DFT results

GaAlSbBi (Pmm2) by rSCAN → mean atomic volume 31 Å^3/atom
ordered W0.5Mo0.5Te2, nanosheet by PBEsol → ionisation energy 4.8 eV
Mg2TiSiO6 (R3) by HSE03 → calculated energy gap 5.0 eV
ordered PtS1.5Se0.5 (P3m1) by PBE+D3(BJ) → E_form -0.4 eV/atom
In3GaPSb2As (Pmm2) by PBEsol (remark: without LO-TO splitting) → top zone-centre optical mode 298 cm^-1
SnCdSSe, sheet by AM05 → lowest optical phonon frequency at Γ (imaginary shown as negative) 59.71 cm^-1
argutite (GeO2) by PBEsol → mean atomic volume 9 Å^3/atom; vs observed: volume = 9.22 Å³/atom (diffraction)
InB5P2Sb4 (P3m1) by MACE-MPA-0 (machine-learned potential) → E_form 0.3 eV/atom